When layered LiMoO2 (R-3m) (at 2 GPa) is calculated with PBEsol+DMFT, the computed band gap is 0.00 eV.
When SrYAuSTe2 (Cmcm, No. 63) (lattice fixed to that of SrLaAuSTe2) is calculated with PBE0, the computed band gap is 2.21 eV.
Measurements on Cs2O (R-3m) find a smallest direct gap of 2.2 eV (powder, 4.2 K, optical absorption). We ran hybrid DFT (HSE06) on Cs2O (P-3m1) and found that its computed smallest direct gap is 2.713 eV.
When LaNiSb (P63/mmc, No. 194) is calculated with hybrid DFT (HSE06), the density of states within about 0.2 eV of the Fermi level is 0.262 states/eV per atom.